Calculated properties

We ran DFT-HSE06 on BeCd3S3Te (R3m) and found that its crystallographic density Dx is 4.862 g/cm^3, its average nearest-neighbor distance is 2.336 Å, its cell length a is 8.118 Å, its c lattice constant is 10.23 Å and its avg. NN distance at the Be site (4 neighbors) is 2.234 Å.
When Sr4PbS5 (I4/mmm) is calculated with DFT-r2SCAN, the crystallographic density Dx is 4.349 g/cm^3, the average nearest-neighbor distance is 3.006 Å, the cell length a is 4.263 Å, the c lattice constant is 30.17 Å and the avg. NN distance at the Pb site (6 neighbors) is 3.015 Å.
When TiMo4AlC2 (P-6m2) is calculated with DFT-r2SCAN, the crystallographic density Dx is 7.425 g/cm^3, the average nearest-neighbor distance is 2.290 Å, the cell length a is 3.021 Å, the c lattice constant is 13.65 Å and the avg. NN distance at the Mo site (3 neighbors) is 2.114 Å.
When ScRbTe2 (P-3m1) is calculated with DFT-r2SCAN, the crystallographic density Dx is 4.617 g/cm^3, the average nearest-neighbor distance is 3.144 Å, the cell length a is 4.319 Å, the c lattice constant is 8.585 Å and the avg. NN distance at the Rb site (6 neighbors) is 3.654 Å.
We ran DFT-r2SCAN on Zn2Ba3Sb4 (C2/m) and found that its crystallographic density Dx is 5.629 g/cm^3, its average nearest-neighbor distance is 3.014 Å, its cell length a is 17.93 Å, its length of lattice vector b is 4.778 Å, its c lattice constant is 7.719 Å and its conventional unit-cell parameter β is 113.3 deg.
We ran DFT-PBEsol on SrAl2H2 (P-3m1) and found that its crystallographic density Dx is 2.987 g/cm^3, its average nearest-neighbor distance is 1.909 Å, its cell length a is 4.505 Å, its c lattice constant is 4.542 Å and its average distance from the Al site to its first coordination shell is 1.729 Å. Measurements on SrAl2H2 (P-3m1) find a = 4.525, c = 4.721 Å (diffraction).
We ran DFT-HSE06 on Pb3GeS4 (R-3m) and found that its crystallographic density Dx is 6.891 g/cm^3, its average nearest-neighbor distance is 2.894 Å, its cell length a is 4.114 Å, its c lattice constant is 40.57 Å and its avg. NN distance at the Ge site (6 neighbors) is 2.781 Å.
We ran DFT-r2SCAN on AlCd2NaS4 (I-42m) and found that its crystallographic density Dx is 3.485 g/cm^3, its average nearest-neighbor distance is 2.387 Å, its cell length a is 6.075 Å, its c lattice constant is 10.41 Å and its avg. NN distance at the Na site (4 neighbors) is 2.720 Å.
We ran DFT-r2SCAN on AcRbTe2 (P6_3/mmc) and found that its crystallographic density Dx is 5.344 g/cm^3, its average nearest-neighbor distance is 3.452 Å, its cell length a is 4.866 Å, its c lattice constant is 17.20 Å and its avg. NN distance at the Rb site (6 neighbors) is 3.737 Å.
We ran DFT-r2SCAN on In3ScTe6 (R3) and found that its crystallographic density Dx is 5.938 g/cm^3, its average nearest-neighbor distance is 2.916 Å, its cell length a is 7.458 Å, its c lattice constant is 20.11 Å and its avg. NN distance at the Te site (4 neighbors) is 2.982 Å.
We ran DFT-r2SCAN on Ta2TiSiC4 (P3m1) and found that its crystallographic density Dx is 7.848 g/cm^3, its average nearest-neighbor distance is 2.003 Å, its cell length a is 3.282 Å, its c lattice constant is 11.02 Å and its avg. NN distance at the Ta site (4 neighbors) is 2.070 Å.
When NbSn3S2Se3 (P3m1) is calculated with r²SCAN+rVV10, the crystallographic density Dx is 5.650 g/cm^3, the average nearest-neighbor distance is 2.612 Å, the cell length a is 3.638 Å, the c lattice constant is 19.23 Å and the avg. NN distance at the Nb site (3 neighbors) is 2.563 Å.